DFT results

- Fe2BiSbO8 [#71], +1.6% uniaxial strain along [100]: PBEsol maximum local spin moment 1.804 μ_B, total energy per atom referenced to zero strain 2.074 meV/atom, uniaxial stress (tension positive) 3.766 GPa
- Ba2IrPtO6 [#225]: HSE06 (remark: not the ground state) maximum local spin moment 1.361 μ_B
- SrRhF6 [R-3]: HSE06 (remark: doubtful: it relaxed to a cell whose proportions differ from the given one's by over 8%) maximum local spin moment 0.689 μ_B
- InTiAl2Sb4 [#82]: HISS maximum local spin moment 1.028 μ_B
- In2CuO4 [#130]: r²SCAN (remark: not the ground state) maximum local spin moment 0.618 μ_B
- BaSr2FeO5 [#71]: WC (remark: doubtful: the k-mesh, or the interpolation on it, may be too coarse) maximum local spin moment 2.330 μ_B
- Ca2MnTeO6 [#225]: r²SCAN (remark: not the ground state) maximum local spin moment 4.228 μ_B
- Mn2RuC6N6 [P-31m]: HSE06 (remark: not the ground state) maximum local spin moment 4.501 μ_B
- Cs2KMoBrF5 [I4mm], +3% biaxial strain in the (001) plane, other dimensions held: HSE06 maximum local spin moment 1.982 μ_B, total energy per atom referenced to zero strain 6.215 meV/atom, mean in-plane stress (negative in compression) 1.222 GPa
- FeTaO4 [I-4m2], -3.6% biaxial strain in the (001) plane, other dimensions held: PBEsol+U maximum local spin moment 4.170 μ_B [observed: unstrained FeTaO4 (P42/mnm): ordered moment = 2.96 μB (for Fe, 77 K)]
- α-oxygen, at 1.5 GPa: r2SCAN+D3(BJ) maximum local spin moment 0.832 μ_B
- ScSbNi2O6 [#146], -1.5% biaxial strain in the (11-20) plane, other dimensions held: r²SCAN (remark: not the ground state) maximum local spin moment 1.669 μ_B, total energy per atom referenced to zero strain 6.822 meV/atom, mean in-plane stress (negative in compression) -6.966 GPa [observed: unstrained ScSbNi2O6 (R3): ordered moment = 1.72 μB (for Ni, 4 K, neutron powder diffraction)]
- VInAsF6 [#143]: optB88-vdW+U maximum local spin moment 2.757 μ_B
- CaFeOTe [#11]: BLYP+U maximum local spin moment 3.633 μ_B
- EuOH [#166], -1.5% biaxial strain in the (0001) plane: r²SCAN maximum local spin moment 6.065 μ_B, total energy per atom referenced to zero strain 4.553 meV/atom, mean in-plane stress (negative in compression) -3.699 GPa
- TiWS2Te2 [#187]: SCAN maximum local spin moment 0.146 μ_B